Calculated properties

* wurtzite BP (space group P63mc): SCAN min. optical phonon freq. at Γ (imag. as negative) 237.0 1/cm
* InGaN2 (space group P-4m2), biaxial ε_∥ = -2%, (001) plane: DFT (PBEsol) elastic strain energy 7.076 meV atom⁻¹, mean in-plane normal stress in the tension-positive convention -4.153 GPa
* TaNbN2 (space group Imm2), biaxial ε_∥ = -1.5%, (001) plane: PET-MAD-S 1.6 (machine-learned potential) elastic strain energy 11.89 meV atom⁻¹, mean in-plane normal stress in the tension-positive convention -11.62 GPa
* WMoS4, nanosheet: GFN1-xTB (tight binding) (remark: without LO-TO splitting) ω_max(Γ) 433 1/cm
* Pt4Zn3Ge3 (space group P2/m): DFT (PBE) volume 17 Å^3/atom
* CuZn3O4 (space group Cm): DFT (PBEsol) D(E) averaged from about 0.2 eV below to about 0.2 eV above E_F 0.392 states/eV per atom, spin polarization P close to the Fermi level -54.00 %, largest on-site spin moment 0.532 μB
* Mg4GeSiO8 (space group P3m1), +0.8% [0001] uniaxial strain: r2SCAN meta-GGA unit-cell edge length a 5.944 Å, unit-cell edge length c 4.894 Å, density ρ 3.615 g/cm³, average nearest-neighbour interatomic distance 1.805 Å, shortest center-to-vertex distance in the Si coordination polyhedron 1.629 Å, maximum first-shell bond length around silicon 1.657 Å
* W3Hf4MoSi8 (space group Pm): r2SCAN meta-GGA (remark: doubtful: it relaxed to a cell whose proportions differ from the given one's by over 8%) formation energy per atom -0.4 eV/atom
* Ga5Al5C6As2 (space group P3m1): PET-OMat-S (machine-learned potential) volume 14 Å^3/atom
* YPd2Si2 (space group I4/mmm): DFT-LDA computed bandgap 0.0 eV [observed: band gap = 0 eV (a metal, no gap)]
* CoAuSi2 (space group Pmn21), -1.2% [100] uniaxial strain: DFT (PBE) volume 14 Å^3/atom
* cubic ZrOS, biaxial ε_∥ = +0.75%, (001) plane: PW91 harmonic mean of the directional hole effective masses 0.641 m_e
* V2GaN MAX phase, -2% [0001] uniaxial strain: DFT (PBE) D(E) averaged from about 0.2 eV below to about 0.2 eV above E_F 0.742 states/eV per atom, elastic strain energy 2.907 meV atom⁻¹, σ (uniaxial, tension positive) -3.978 GPa
* rutile VO2 (space group P42/mnm): DFT (PBE) (remark: without LO-TO splitting) ω_max(Γ) 662 1/cm [observed: VO2 (low-temperature phase, P21/c): highest zone-centre phonon = 710 cm⁻¹ (infrared-active, E perpendicular to a_m, infrared spectroscopy)]
* diamond (C), at 2 GPa: DFT (PBE) static dielectric constant κ 6 [observed: C (diamond, Fd-3m) at ambient pressure: static permittivity = 5.7 (dc)]
* BiTaTe4 (space group P-6m2), -2.25% [11-20] uniaxial strain: DFT-LDA D(E) averaged from about 0.2 eV below to about 0.2 eV above E_F 0.867 states/eV per atom
* Cd2SnGeO6 (space group R3): DFT-LDA computed smallest valence-to-conduction band gap at the same k-point 1.518 eV
* Ga3Al3N4As2 (space group Pmm2), -1% uniaxial strain along [010]: DFT (PBEsol) D(E) averaged from about 0.4 eV below to about 0.4 eV above E_F 0.151 states/eV per atom, elastic strain energy 0.453 meV atom⁻¹, σ (uniaxial, tension positive) -1.008 GPa
* RuWO5 (space group I4mm): HSE06 hybrid DFT largest on-site spin moment 0.604 μB
* In2Ga2SbBi3 (space group Pm), biaxial ε_∥ = -3.6%, (001) plane: DFT (PBEsol) (remark: doubtful) D(E) averaged from about 0.2 eV below to about 0.2 eV above E_F 0.367 states/eV per atom
* CaF2-type NiSi2: DFT-LDA min. optical phonon freq. at Γ (imag. as negative) 312.2 1/cm
* PtNi3Ge2Si2 (space group Pm), under uniaxial strain of +3% in the [001] direction, other dimensions fixed: DFT-LDA D(E) averaged from about 0.2 eV below to about 0.2 eV above E_F 0.328 states/eV per atom, elastic strain energy 8.300 meV atom⁻¹, σ (uniaxial, tension positive) 6.502 GPa
* GaSbP2 (space group P-4m2): MACE-MPA-0 (machine-learned potential) volume 25 Å^3/atom
* HfGeO4 (space group P-421m), +2.4% biaxial (001) strain at constant perpendicular cell length: DFT (PBEsol) static dielectric constant κ 29
* Tl2SrPbI6 (space group C2/m), biaxial ε_∥ = -3%, (001) plane: r2SCAN meta-GGA volume 42 Å^3/atom
* PbSi7C5Ge3 (space group Pm): LAK computed bandgap 0.0 eV
* MgZn3O4 (space group Pm): DFT-LDA volume 12 Å^3/atom
* Li2BiNbO6 (space group R3): PET-MAD-S 1.6 (machine-learned potential) (remark: without LO-TO splitting) ω_max(Γ) 788 1/cm
* MoPdGe (space group P4/nmm): MACE-MPA-0 (machine-learned potential) volume 16 Å^3/atom
* CuCrNI (space group R3m): r2SCAN+rVV10 (remark: not the ground state) D(E) averaged from about 0.2 eV below to about 0.2 eV above E_F 0.457 states/eV per atom, average Fermi velocity 2.860 10⁵ m/s, spin polarization P close to the Fermi level 72.43 %, largest on-site spin moment 3.281 μB
* Ru2RhCo (space group Pmm2), biaxial ε_∥ = +2%, (001) plane: PET-OMat-S (machine-learned potential) elastic strain energy 14.92 meV atom⁻¹, mean in-plane normal stress in the tension-positive convention 8.702 GPa
* Ga2AlSb3 (space group P3m1): DFT (PBE) volume 30 Å^3/atom